Calculated properties

formula & space group & system & functional & remark & result & observed \\
\hline
orthorhombic TiNi2Cu (001) & Pmmn & slab thickness = 4.4 Å & HSE & - & work function 4.19 eV & - \\
α-Si3N4 & P31c & In substituting for Si (site 2 of 2), 1 in 12 & HSE & doubtful: the k-mesh, or the interpolation on it, may be too coarse & calculated widest gap near the Fermi level 4.512 eV; calculated gap between filled and empty levels 0.000 eV & undoped Si3N4 (P31c): optical gap 5.6 eV (powder, diffuse reflectance edge) \\
trigonal ZrTa5Al2C4 & P-3m1 & W(Ta) center (site 3 of 3), on 1 of 20 sublattice sites & GGA-PBEsol & - & density of states within about 0.4 eV of the Fermi level 0.257 states/eV per atom & - \\
tetragonal Cs2TcBr4I2 (100) & I4/mmm & slab thickness = 15.5 Å & GGA-PBEsol & - & surface energy 0.11 J/m² & - \\
rhombohedral SrRu2IrGa4 & R-3m & neutral V(Ga) center (4-fold site), 32-atom supercell, referenced to the pure elements & r²SCAN+SOC & doubtful: it includes the strain energy of another functional's geometry & formation energy 2.30 eV & - \\
L21 MnCo2Sn & - & W(Mn) center, on 1 of 8 sublattice sites & r²SCAN & - & density of states within about 0.4 eV of the Fermi level 0.367 states/eV per atom; spin polarisation near the Fermi level 35.99 %; net spin moment of the cell 39.17 μB; largest spin moment on one atom 3.558 μB & - \\
YNi2Zn4 & P42/mnm & (001) surface, 6.0 Å film & LDA & - & density of states within about 0.2 eV of the Fermi level 0.459 states/eV per atom & - \\
orthorhombic Ba2AgGa3 & Fmmm & Sr(Ba) center (next to 2 Ag and 10 Ga), on 1 of 8 sublattice sites & r²SCAN & - & lattice constant a 9.055 Å; lattice constant b 9.698 Å; lattice constant c 15.75 Å; mean distance from the doped site to its 12 nearest neighbours 3.513 Å; change in volume per atom -1.461 % & - \\